monoclinic GeSiSe₃ (No. 12) (wavelength: 940, thickness: 600, diameter: 5, bias: 1.2, gap: HSE06, bands: hse06, shift: -0.94) was studied in a photodiode's simulation (drift-diffusion from r2SCAN+rVV10 and HSE06, with an input set by hand) (remark: with an input set by hand), where its photodiode cut-off frequency equals 5.79 GHz, its QE at 940 nm equals 28 %, its bandwidth-efficiency product (BEP) equals 1.63 GHz and its J_sat equals 1120.0 A/cm². monoclinic lithium orthoantimonate (Li₃SbO₄) (No. 13) was studied in r2SCAN+rVV10, where its modulus of elasticity in shear equals 67 GPa and its Young modulus equals 164 GPa. Ga2Se5 (I4/m) (gap: HSE06, wavelength: 800, thickness: 500) was studied in r2SCAN+rVV10, where its calculated Kane energy EP of the lowest direct interband transition equals 2.19 eV. Within vdW-DF2, monoclinic tetrafluorobenzene (C₆H₂F₄) (No. 14) is found to have a heat of formation of -0.62 eV per atom. orthorhombic V₂BC (No. 63) was studied in r2SCAN meta-GGA, where its heat of formation equals -0.72 eV per atom. Within r2SCAN meta-GGA, cubic MnPd₂As (No. 225) is found to have a volume per atom of 15.3 Å³ per atom. rhombohedral DyBrF₂ (No. 166) was studied in the Bethe-Salpeter equation (on r2SCAN's bands), where its Eb^BSE (lowest singlet exciton) equals 0.860 eV, its singlet–triplet energy gap ΔEST equals 226.0 meV, its first bright exciton's oscillator strength in its most strongly absorbed polarisation equals 11.94 per nm³, its total oscillator strength density of the lowest-lying bright exciton equals 7.96 per nm³, its E(first non-dark singlet) − E(S1) equals 0.000 meV and its energy separation from S1 to the first bright excitonic state equals 0.000 meV. Within r2SCAN meta-GGA, orthorhombic ScPtGa (No. 62) is found to have a volume per atom of 17.3 Å³ per atom. cubic calcium pyrotantalate (Ca₂Ta₂O₇) (No. 227) was studied in HSE06 hybrid DFT, where its calculated band gap equals 3.79 eV. Within r2SCAN+rVV10, Ti3GaO (Cmcm) is found to have a total magnetic moment per atom of 0.00 Bohr magnetons per atom. Within isotropic Eliashberg theory in r2SCAN, tetragonal ZrPd₂Cu (No. 139) is found to have a superconducting critical temperature Tc (isotropic Migdal–Eliashberg, r2SCAN, with any spin–orbit coupling correction) of 0.0 K. Within r2SCAN meta-GGA, the (1 1 2) surface of tetragonal K₂SrP₄O₁₂ (No. 82) is found to have a surface formation energy of 0.40 J/m². TiVS3 (R-3) was studied in r2SCAN meta-GGA, where its heat of formation equals -1.48 eV per atom. orthorhombic CaB₂C₆ (No. 42) was studied in Boltzmann equation in r2SCAN+rVV10, where its r2SCAN BTE coherent share of κ_lat at 300 K equals 1.00 %, its r2SCAN Boltzmann-transport lattice thermal conductivity anisotropy (highest/lowest direction) at 300 K equals 7.22, its 300 K lattice thermal conductivity (LTC) in the lowest-κ direction from r2SCAN Boltzmann transport calculations equals 11.06 W/(m K), its mean fractional phonon linewidth at T = 300 K from r²SCAN Boltzmann transport calculations equals 1.00 % and its average lattice thermal conductivity at 300 K (r2SCAN+rVV10) equals 53.25 W/(m K). Within r2SCAN meta-GGA, cubic disodium oxide (Na₂O) (No. 225) is found to have a largest principal value of the r2SCAN BTE lattice thermal conductivity tensor at 300 K of 9.96 W/(m K). tetragonal pentamolybdenum trisilicide was studied in r2SCAN meta-GGA, where its modulus of elasticity in shear equals 132 GPa and its Young modulus equals 337 GPa. As measured, it has a shear modulus of 126 GPa (single crystal, average of single-crystal elastic constants) and a Young's modulus of 323 GPa.